DFT results

Compound  Symmetry  System  Method  Remark  Result  measured
normal spinel magnesium aluminum oxide  -  -  DFT-r2SCAN  -  G-modulus 107 GPa; elastic modulus 272 GPa  shear modulus = 107.2 GPa (spinel, single crystal, 298 K, Hill average from single-crystal elastic constants, ultrasonic pulse), Young's modulus = 238 GPa (spinel, ceramic, 5% porosity)
Ti2TaMo2  R-3m, No. 166  -  DFT-r2SCAN  -  heat of formation -0.14 eV atom⁻¹  -
ZnGa3Sb4  I-42m, No. 121  -  derived from r2SCAN and from the RPA on the volume (on r2SCAN's orbitals)  -  RPA-induced shrinkage 2.0 %  -
β-trilithium tantalate  C2/c, No. 15  -  DFT-r2SCAN  -  net magnetization 0.00 Bohr magnetons per atom  -
double perovskite cesium sodium yttrium fluoride(100) surface  -  -  r2SCAN+rVV10  -  specific surface energy 0.49 J/m²  -
BaCaSn(112) surface  Pnma, No. 62  -  r2SCAN+rVV10  -  specific surface energy 0.75 J/m²  -
LaCuNb2O7  P4/mmm, No. 123  -  DFT-r2SCAN  -  atomic volume 16.0 Å³ per atom  -
Fe5Co2  R-3m  -  DFT-r2SCAN  -  net magnetization 2.47 Bohr magnetons per atom  -
TaFeSi2  Immm, No. 71  -  DFT-r2SCAN  -  G-modulus 132 GPa; elastic modulus 327 GPa  -
KTl2ScF6  Fm-3m, No. 225  -  DFT-HSE06  -  calculated min. direct gap 5.99 eV  -
Sr3Ni2H9  I4/mmm, No. 139  reaction: emptying_H2  the RPA on a reaction (on r2SCAN's orbitals, with some energies from r2SCAN)  from its rivals  average E_des for full H2 desorption at the RPA level 1.38 eV per molecule  -
Ca3C3Cl2  Cmcm, No. 63  -  DFT-r2SCAN  -  heat of formation -1.25 eV atom⁻¹  -
RbDy2CuSe4  Cmcm, No. 63  -  DFT-r2SCAN  -  atomic volume 26.2 Å³ per atom  volume = 25.94 Å³/atom (diffraction)
La4Ag2O  I4/mmm, No. 139  -  DFT-r2SCAN  -  atomic volume 27.6 Å³ per atom  -
NH4CaCl3  Pmc21, No. 26  -  diffusion Monte Carlo on cohesion (with LDA's fixed nodes, against r2SCAN)  -  change in cohesive energy on going from DFT to diffusion QMC 0.02 eV atom⁻¹  -
BaZn2O3  Immm, No. 71  -  AFQMC on cohesion (against r2SCAN)  -  cohesive energy correction ΔE_coh from AFQMC -0.04 eV atom⁻¹  -
TaV5C4  C2/m, No. 12  -  DFT-r2SCAN  -  G-modulus 122 GPa; elastic modulus 314 GPa  -
TiCu3  Pmmn  (001) surface  DFT-r2SCAN  -  vacuum work function 4.44 eV  -
Sr3Ga2O6  I4/mmm, No. 139  -  HSE06, with r2SCAN's spin-orbit correction  -  calculated cell absorber Eg 2.90 eV  -
MgSn(BO3)2  R-3, No. 148  -  the RPA on a reaction (on r2SCAN's orbitals)  -  V_avg (RPA, vs. Li, lower cutoff 1.5 V) 2.04 V  -
CsSrPO4  P21/m  -  DFT-r2SCAN  -  net magnetization 0.00 Bohr magnetons per atom  -
0D caesium antimony iodide  -  -  diffusion Monte Carlo on cohesion (with LDA's fixed nodes, against r2SCAN)  -  change in cohesive energy on going from DFT to diffusion QMC 0.02 eV atom⁻¹  -
Ge2VO6  C2/c, No. 15  -  PBEsol+DMFT at 600 K, paramagnetic  -  max. local √⟨m_z²⟩ (DMFT) 1.52 Bohr magnetons; largest persistent on-site moment along one axis in the paramagnetic DMFT solution 0.99 Bohr magnetons; DMFT band gap in the paramagnetic phase 0.46 eV  -
Cs2Rb5O2Br3  I4/mmm, No. 139  -  DFT-HSE06  -  calculated min. direct gap 1.92 eV  -